DFT results

1. Cd3SeTe2 [I-4m2]: DFT (PBEsol) bulk modulus 44 GPa
2. tetragonal NaSnIBr2 [No. 123]: DFT (PBEsol) (remark: without LO-TO splitting) ω_max(Γ) 108 cm⁻¹
3. α-tin monoxide [No. 129]: rVV10 bulk modulus 39 GPa; vs experimental value: bulk modulus = 35 GPa (powder, energy-dispersive X-ray diffraction under pressure)
4. monoclinic WMoO6 [No. 11], +3% biaxial strain in (001), no Poisson relaxation: PBE0@PBE computed minimum direct band gap 4.752 eV